Calculated properties

Calculations on Ag2SrGeS4 (#23) with HISS+SOC yield a theoretical minimum direct band gap of 2.364 eV and a harmonic mean of the directional hole effective masses of 0.446 m_0.
With HISS, we obtain for Zn2Cu2Ca3P4 (#164) a theoretical minimum direct band gap of 1.443 eV.
Calculations on Sr3SiO5 (tristrontium silicate) (#215) with HSE06 hybrid DFT yield a theoretical minimum direct band gap of 4.521 eV.
With WC, we obtain for AlIn2Y2N5 (#166) a theoretical minimum direct band gap of 1.622 eV.
With DD-r²SCANH, we obtain for Y2O3 (Pbcn) (at 10 GPa) a theoretical minimum direct band gap of 7.209 eV. Experiment gives Y2O3 (cubic, Ia-3) at ambient pressure a band gap of 5.6 eV.
With RS-DDH, we obtain for Mg3BN3 (P63/mmc) (+1% biaxial strain in the (11-20) plane) a theoretical minimum direct band gap of 3.237 eV.
Calculations on Si2C (I-4m2) (on the lattice of Ge2C) with HSE06 hybrid DFT yield a theoretical minimum direct band gap of 0.863 eV.
With QSGW, we obtain for Na3TeF (#221) (under 4 GPa pressure) a theoretical minimum direct band gap of 5.698 eV.
With evGW@r²SCAN, we obtain for H2HgNCl (#51) (-0.5% [010] uniaxial strain) a theoretical minimum direct band gap of 5.609 eV.
Calculations on CaHgBr2 (R-3m) with DSH yield a theoretical minimum direct band gap of 5.251 eV.
Calculations on Zn4As2IBr (I-4) (+1.6% biaxial strain in the (100) plane, other dimensions held) with DD-r²SCANH yield a theoretical minimum direct band gap of 2.494 eV.
Calculations on ramsdellite titanium dioxide (#62) (+2.4% (100) biaxial strain, out-of-plane dimension fixed) with DD-RSH-CAM yield a theoretical minimum direct band gap of 5.268 eV. In the lab, unstrained TiO2 (anatase, I41/amd) shows a smallest direct gap of 3.5 eV.
Calculations on BaAl2O4 (barium aluminate) (#40) with DD-RSH-CAM yield a theoretical minimum direct band gap of 7.772 eV. When BaAl2O4 (P63) is measured, the optical gap is 6.5 eV (roughly, at 10 K, by ultraviolet excitation spectroscopy, on a powder).
Calculations on BaSrCa2P2O (I4mm) with TM yield a theoretical minimum direct band gap of 0.795 eV.
With HSE06 hybrid DFT, we obtain for Mn2SnS4 (Cmmm) a theoretical minimum direct band gap of 2.106 eV and a max. atomic spin moment ms of 4.545 μB.
Calculations on SiGeO4 (P1) (+1% biaxial strain in the (100) plane, other dimensions held) with HSE06 hybrid DFT yield a theoretical minimum direct band gap of 6.426 eV.
Calculations on Ba2SeH2 (I4/mmm) (+1% biaxial strain in the (100) plane) with r2SCAN meta-GGA yield a theoretical minimum direct band gap of 2.428 eV.
Calculations on ordered CsNa0.5Li0.5Te (#115) with DSH yield a theoretical minimum direct band gap of 3.906 eV.
With GW (G0W0@r²SCAN), we obtain for ordered Sn0.25Si0.75 (#156) (-2% [0001] uniaxial strain) (remark: doubtful) a theoretical minimum direct band gap of 0.621 eV.
With evGW@r²SCAN, we obtain for ordered AlTe0.5Se0.5 (#160) a theoretical minimum direct band gap of 2.603 eV.
Calculations on BN (P-6m2) (+1.5% uniaxial strain along [0001], other dimensions held) with HSE06 hybrid DFT yield a theoretical minimum direct band gap of 5.858 eV. Experiment gives BN (hexagonal (layered), P63/mmc) a smallest direct gap of 6.42 eV (film, 300 K, photocurrent excitation spectroscopy).
With HSE06 hybrid DFT, we obtain for Rb2AuBi (Cmcm) a theoretical minimum direct band gap of 1.295 eV.
With DFT-LDA, we obtain for SnSi3O8 (Pmmm) (on the lattice of GeSi3O8) a theoretical minimum direct band gap of 4.499 eV.
Calculations on ZnCd2CaS4 (#160) with SCAN+rVV10 (remark: doubtful: the cell isn't fully relaxed) yield a theoretical minimum direct band gap of 1.762 eV.